Calculated properties

formula & symmetry & case & method & remark & result & measured \\
\hline
PNO2F6 & C2/m, no. 12 & external pressure of 0.5 GPa & GW (G0W0 from r2SCAN) & - & calculated minimum direct band gap 9.734 eV & - \\
MnS & Fm-3m, no. 225 & - & LDA & not the ground state & electronic density of states near the Fermi level (within about 0.2 eV) 0.699 states/eV per atom; mean Fermi speed 5.456 10⁵ m/s; DOS spin polarization near E_F -25.88 %; maximum spin magnetic moment on a single atom 3.749 Bohr magnetons & ordered moment = 5 μB (α, for Mn, 4.2 K) \\
ZnGeAs2 & P-4m2, no. 115 & - & PBEsol & - & E_f -0.10 eV per atom & ZnGeAs2 (I-42d): formation enthalpy = -73.2 kJ/mol, or -0.19 eV/atom \\
C5H5Br2N & Pca2_1, no. 29 & external pressure of 3 GPa & rVV10 & without LO-TO splitting & highest Γ-point phonon frequency 3157 cm^-1 & - \\
Ag4C4N4Te3S & Pm, no. 6 & +4.5% (001) biaxial strain & r2SCAN & doubtful & k at 589 nm 0.021 & - \\
BeAg2SnSe4 & I-42m & -1% biaxial strain in the (001) plane & PBEsol & - & cell volume per atom 23.6 A^3/atom & - \\
Cr6SnPb & Pm-3, no. 200 & - & MACE-MPA-0 (machine-learned potential) & - & E_f 0.49 eV per atom & - \\
SnC & Imm2, no. 44 & - & LDA & - & electronic density of states near the Fermi level (within about 0.2 eV) 0.242 states/eV per atom & - \\
K2Ge2Se5 & P2_1/c, no. 14 & - & PBEsol+D3 & - & CBM effective mass 0.36 m₀ & - \\
C2H6Zn & P2_1/c, no. 14 & external pressure of 8 GPa & TASK & - & calculated bandgap energy 5.08 eV & - \\
BeMn2Se2Te & P3m1 & - & MACE-MPA-0 (machine-learned potential) & not the ground state & B_0 47 GPa & - \\
Si2ZrGeO8 & I-42m, no. 121 & - & HSE06@PBE & - & calculated minimum direct band gap 5.583 eV & - \\
C8H18N2Te4 & C2/m, no. 12 & external pressure of 0.5 GPa & HSE06+D3(BJ) & - & calculated minimum direct band gap 1.373 eV; direction-averaged hole mass m_h (harmonic mean) 1.858 m₀ & - \\
MgCu2TiTe4 & I-4, no. 82 & - & LDA & - & E_f -0.24 eV per atom & - \\
GaBN2 & P-6m2, no. 187 & external pressure of 4 GPa & PET-MAD-S 1.6+D3(BJ) (machine-learned potential) & - & cell volume per atom 11.1 A^3/atom & - \\
Cd3Zn2Se2Te3 & R3m, no. 160 & +4.5% shear, axes [1-100] and [0001] & HSE06 & - & calculated minimum direct band gap 1.200 eV & - \\
MnIrP & P-62m, no. 189 & - & PBEsol & - & v_t (polycrystal) 2.567 km/s; Debye temperature from elastic constants 365.1 K & - \\
SrMg3SnN4 & Cm, no. 8 & - & HSE06 & - & calculated minimum direct band gap 2.075 eV & - \\
YAu2Al & Fm-3m, no. 225 & - & PBEsol & doubtful & mean Fermi speed 8.029 10⁵ m/s & - \\
ZrRhPdCo & Pmmm & - & r2SCAN+SOC & - & electronic density of states near the Fermi level (within about 0.2 eV) 0.416 states/eV per atom; maximum spin magnetic moment on a single atom 1.781 Bohr magnetons; maximum on-site orbital magnetic moment (absolute value) 0.067 Bohr magnetons & - \\
alpha-Zn2V2O7 & C2/c & at 1.5 GPa & HSE06 & - & calculated minimum direct band gap 4.048 eV & - \\
In3Al2Sb3As2 & Cm & - & r2SCAN-L & - & calculated minimum direct band gap 0.407 eV & - \\
LiCaLuF6 & P3, no. 143 & - & MACE-MPA-0 (machine-learned potential) & - & cell volume per atom 11.5 A^3/atom & - \\
Mn3Pd5 & P4/mmm, no. 123 & spin polarization neglected & BEEF-vdW & doubtful: it includes the strain energy of another functional's geometry & E − E_FM (FM-initialized reference) 1215 meV per Mn atom & - \\
Cd3ZnSSe3 & P3m1 & - & HSE06 & - & calculated minimum direct band gap 1.569 eV & - \\
C28H15N5 & P-1, no. 2 & external pressure of 1.5 GPa & LDA & - & cell volume per atom 8.8 A^3/atom & C28H15N5 (P-1) at ambient pressure: volume = 10.91 Å³/atom (293 K, diffraction) \\
Ti5W3CN3 & Imm2, no. 44 & external pressure of 8 GPa & PBEsol & - & electronic density of states near the Fermi level (within about 0.4 eV) 0.587 states/eV per atom & - \\
Al8PAs4Sb3 & R3m, no. 160 & lattice fixed to that of Ga8PAs4Sb3 & PBEsol & - & calculated bandgap energy 0.37 eV & - \\
Mg3CdZn2Se6 & Cm, no. 8 & - & PET-MAD-S 1.6 (machine-learned potential) & - & B_0 52 GPa & - \\
MgCuInTe3 & Cm, no. 8 & - & LDA & - & E_f -0.41 eV per atom & - \\
NiMoCl6 & R-3 & - & WC & - & magnetic moment 0.00 μB per atom & - \\
NiAgRu6 & P2/m, no. 10 & - & AM05 & doubtful: it includes the strain energy of another functional's geometry & E_f 0.24 eV per atom & - \\